First-principles data

SG4 predicts that Ge2N2S (I4/mmm) has a density of states within about 0.2 eV of the Fermi level of 0.401 states/eV per atom. BEEF-vdW gives TiNiCu (Cmcm, no. 63) a volume of 13.2 Å³/atom. r²SCAN predicts that ordered PtCd0.5Zn0.5 (P4/mmm, no. 123) has a phonon-limited resistivity at 300 K of 3.4 μΩ cm. PET-MAD-S 1.6 (machine-learned potential) predicts that Ba5SnS6 (C2/m, no. 12) has a formation energy of -2.11 eV/atom. PBEsol+SOC predicts that SnGe (P63mc) (+1% uniaxial strain along [0001], other dimensions held) has a theoretical band gap of 0.00 eV. HSE gives Zr4CoAg (P4/mmm) a density of states within about 0.2 eV of the Fermi level of 0.406 states/eV per atom, a spin polarisation near the Fermi level of -30.14 % and a largest spin moment on one atom of 1.759 μB. HISS predicts that InTaO4 (Cmmm, no. 65) has a theoretical band gap of 5.09 eV. PET-OMat-S (machine-learned potential) predicts that Rb2CaMgBi2 (P-4m2, no. 115) has a shear modulus (Hill average) of 10.32 GPa, a Young's modulus (Hill average) of 25.75 GPa, an elastic constant C11 of 35.62 GPa, an elastic constant C12 of 7.66 GPa, an elastic constant C13 of 10.61 GPa and an elastic constant C33 of 24.88 GPa. HSE gives ordered W0.5Mo0.5Pt (P4/mmm, no. 123) (using the WMoRh2 cell parameters) a lowest optical phonon at the zone centre (negative if imaginary) of 110.2 cm⁻¹. B3LYP gives ordered Ga0.25Al0.75N (P-43m, no. 215) (biaxial ε_∥ = +1.5%, (111) plane) a theoretical band gap of 5.04 eV. In the lab, Ga0.25Al0.75N (alloy, wurtzite, P63mc) shows a band gap of 5.25 eV (film, 300 K, deep-UV photoluminescence). HSE predicts that MgO2 (Pa-3) (-3% biaxial strain in the (001) plane) has a theoretical smallest direct gap of 6.774 eV, an energy relative to the unstrained cell of 17.01 meV/atom and a mean in-plane stress, positive in tension of -10.14 GPa. In the lab, MgO2 (Pa-3) shows an optical gap of 4.41 eV (nanostructure, UV-Vis absorption). r2SCAN0+SOC gives Na2AuPO4 (I-42m, no. 121) a theoretical smallest direct gap of 3.660 eV.